Simulation summary

| Compound | Symmetry | Theory | E_f [eV/atom] | measured |
|---|---|---|---|---|
| CuZnSn | F-43m | r2SCAN+rVV10 | -0.01 | - |
| N2O | Pnma | rev-vdW-DF2 | 0.02 | - |
| ZnBeIn4S8 | F-43m | DFT-r2SCAN | -0.81 | - |
| cubic Y3S4 | #220 | DFT-r2SCAN | -2.29 | - |
| hexagonal Ta2AuC | #194 | DFT-r2SCAN | -0.49 | - |
| hexagonal KRuH3 | #194 | DFT-r2SCAN | -0.15 | - |
| tetragonal NbW7 | #123 | DFT-r2SCAN | -0.04 | - |
| orthorhombic MnSnN2 | #33 | DFT-HSE06 | -0.11 | - |
| NaTlSe | F-43m | r2SCAN+rVV10 | -0.69 | - |
| IrSi3As3 | Cm | DFT-r2SCAN | -0.35 | - |
| tetragonal CdZnSi2P4 | #82 | r2SCAN+rVV10 | -0.32 | - |
| orthorhombic ordered SnSb0.5As1.5 | #44 | r2SCAN+rVV10 | -0.04 | - |
| orthorhombic Nd4Zn12PbSnGe4 | #25 | DFT-r2SCAN | -0.41 | - |
| hexagonal Ba5Tl3 | #193 | DFT-r2SCAN | -0.39 | - |
| trigonal CaGeSBr | #164 | r2SCAN+rVV10 | -1.54 | - |
| rhombohedral Ba3CaCe3ThAs8 | #166 | r2SCAN+rVV10 | -1.49 | - |
| tetragonal Li2Ti2NiPdIn2 | #115 | DFT-r2SCAN | -0.43 | - |
| rhombohedral Rb8AuIn11 | #167 | r2SCANh | -0.29 | - |
| orthorhombic Ca2Pb | #62 | DFT-r2SCAN | -0.72 | formation enthalpy = -0.7448 eV/atom |
| rhombohedral Pb10Hf3Sn7O30 | #146 | r2SCAN+rVV10 | -2.01 | - |
| tetragonal P4Se4 | #121 | rev-vdW-DF2 | 0.01 | - |
| trigonal Li3CaB6C6 | #162 | DFT-r2SCAN | -0.35 | - |
| rhombohedral CuSiAsS | #160 | r2SCANh | -0.39 | - |
| monoclinic MgTi2O5 | #9 | DFT-r2SCAN | -3.27 | MgTi2O5 (Cmcm): formation enthalpy = -2509 kJ/mol (298 K, NIST-JANAF thermochemical tables) |
| tetragonal NbAs | #109 | DFT-r2SCAN | -0.79 | - |
| tetragonal TiIrSbO6 | #102 | DFT-r2SCAN | -1.90 | - |
| PbSc3Te6 | C2/m | DFT-r2SCAN | -1.13 | - |
| trigonal YSc2Al9 | #164 | DFT-r2SCAN | -0.45 | - |
| Mg2TiS4 | Imma | rev-vdW-DF2 | -1.41 | - |
| tetragonal MgNb6In2 | #139 | DFT-r2SCAN | -0.03 | - |
| cubic Ba3WO6 | #225 | DFT-r2SCAN | -2.83 | - |
| ScRh3B | Pm-3m | DFT-r2SCAN | -0.80 | - |